First-principles data

[r²SCAN+rVV10] PtAg₂TlCl₈ (P1̄): formation enthalpy = -0.73 eV atom⁻¹
[HSE06] CrInCl₄ (C2/c): calculated electronic band gap = 2.28 eV
[r²SCAN+U] CeLiKI₅ (C2/c): magnitude of the Ce spin magnetic moment with spin-orbit coupling = 1.02 Bohr magnetons
[GW (G₀W₀@r²SCAN)] 2H-WS2 (P63/mmc): calculated smallest valence-to-conduction band separation at the same k-point = 2.26 eV, quasiparticle weight at the valence band maximum = 0.77, quasi-particle pole strength at the conduction band bottom = 0.78, calculated band gap with SOC = 1.50 eV, calculated spin-orbit-corrected direct band-gap energy = 2.06 eV [observed: smallest direct gap = 1.97 eV (spectroscopic ellipsometry), band gap = 1.35 eV (indirect)]
[r2SCAN] VTi₄B₆ (Cmmm): Fermi-level DOS projected onto Ti 3d orbitals (per eV per Ti atom) = 0.86, Fermi-level DOS projected onto V 3d orbitals (per eV per V atom) = 1.21, Fermi-level DOS projected onto B 2p orbitals (per eV per B atom) = 0.078
[r²SCAN+rVV10] C₁₇H₁₁N₅O₂ (P1̄): electron occupation of the 2p subshell per carbon atom = 2.7, VBM-referenced center of mass of the occupied C 2p partial DOS = -5.15 eV, electron occupation of the 1s subshell per hydrogen atom = 0.7, VBM-referenced center of mass of the occupied H 1s partial DOS = -6.06 eV, electron occupation of the 2p subshell per oxygen atom = 4.4, VBM-referenced center of mass of the occupied O 2p partial DOS = -3.87 eV
[r2SCAN] CuCo5Se8 (F-43m): d(log moment)/d(log volume) = 1.64, incompressibility K = 96.4 GPa
[r2SCAN] Ce2Pd2Cd (P4/mbm): electron occupation of the 5d subshell per cerium atom = 2.3, barycentre of the filled part of the Ce 5d band referenced to the Fermi energy = -2.20 eV, electron occupation of the 4f subshell per cerium atom = 1.2, barycentre of the filled part of the Ce 4f band referenced to the Fermi energy = -0.35 eV, electron occupation of the 4d subshell per palladium atom = 9.2, barycentre of the filled part of the Pd 4d band referenced to the Fermi energy = -3.43 eV
[r2SCAN] Cr₃K₂S₆ (C2/m): shortest Cr–S bond length = 2.41 angstrom, shortest K–S bond length = 3.14 angstrom
[r²SCAN+rVV10] AuTeSe (P2/c): real dielectric function ε1(633 nm) = -7.3, imaginary relative permittivity (2nk) at 633 nm = 30
[r2SCAN] Zn₅Pt₆Mn (Cmmm): electron occupation of the 3d subshell per manganese atom = 5.5, barycentre of the filled part of the Mn 3d band referenced to the Fermi energy = -3.22 eV, electron occupation of the 5d subshell per platinum atom = 9.3, barycentre of the filled part of the Pt 5d band referenced to the Fermi energy = -3.45 eV, electron occupation of the 3d subshell per zinc atom = 10, barycentre of the filled part of the Zn 3d band referenced to the Fermi energy = -7.43 eV
[r²SCAN+rVV10] Th₂CeLi₃Te₆ (C2/m): V/N = 29.6 Å3/atom
[r2SCAN] In₅Ni₂Sc₄ (P2/m) (remark: metallic, and in good metals electrons carry most of the heat): κel at 300 K from the Wiedemann–Franz relation = 23 W/mK, bulk/shear modulus ratio = 1.77, speed of sound (longitudinal) = 4.62 km/s, transverse elastic wave velocity vt = 2.62 km/s, average sound velocity = 2.91 km/s, T_Debye = 318 K, minimum phonon thermal conductivity = 0.74 W/mK
[r2SCAN] In₅Rh₆Ca (Cmmm): C44 = 81.0 GPa, C55 = 78.8 GPa, C66 = 54.7 GPa
[r²SCAN+rVV10 shifted to the HSE06 gap] C₁₂H₈MnN₆O₅ (P1̄): energy at which direct absorption first reaches 1 per micrometre = 3.20 eV, calculated energy difference ΔE (absorption onset minus band gap) = 0.01 eV, energy at which direct absorption first reaches 10 per micrometre = 3.42 eV, coefficient of direct absorption for 589 nm light = 0.00 per μm, ideal PCE at 0.5 μm absorber thickness (direct transitions only) = 2.3 %
[r2SCAN] In₃Au₁₀ (P6₃/m): average QTAIM atomic volume of Au = 19.2 Å^3, average QTAIM atomic volume of In = 15.2 Å^3
[r2SCAN] MnPt9Sn2 (P4/mmm): ρλ along the worst axis = 22.8 ×10⁻¹⁶ Ω m², spin polarisation of the current = 26 %
[r2SCAN] BaIr3Ge2 (P6/mmm): width of the photon-energy range with hyperbolic dispersion = 0.00 eV, average interband ε₂ between 800 and 2500 nm = 35
[r²SCAN+rVV10] Ba₂CN₂BrCl (Cm): rate of change of the band gap with pressure = 90.7 meV/GPa, calculated V(dE_g/dV) = -3.40 eV, incompressibility K = 37.5 GPa
[r2SCAN] GaZnNb₄C₂ (P6̄m2): spectral position of the reflectivity minimum = 600 nm, reflectivity at the dip = 45 %
[r2SCAN] In₂NiMg₆ (P6̄2m): real dielectric function ε1(633 nm) = -20, imaginary relative permittivity (2nk) at 633 nm = 30
[r2SCAN] Ni₄La₂Ge₃P (P4mm): electron occupation of the 5d subshell per lanthanum atom = 2.3, barycentre of the filled part of the La 5d band referenced to the Fermi energy = -2.84 eV, electron occupation of the 4f subshell per lanthanum atom = 0.2, barycentre of the filled part of the La 4f band referenced to the Fermi energy = -2.10 eV, electron occupation of the 3d subshell per nickel atom = 8.9, barycentre of the filled part of the Ni 3d band referenced to the Fermi energy = -1.98 eV
[r2SCAN] SnY₂LaC (P4/mmm): width of the photon-energy range with hyperbolic dispersion = 0.00 eV, average interband ε₂ between 800 and 2500 nm = 16
[r²SCAN shifted to the HSE06 gap] Li2AgAsS4 (I-42m): long-wavelength index of refraction = 2.29, ion-clamped dielectric constant = 5.25, real part of the complex refractive index at 589 nm = 2.45, static electronic birefringence = 0.081, birefringence at 589 nm = 0.110, energy at which direct absorption first reaches 1 per micrometre = 2.96 eV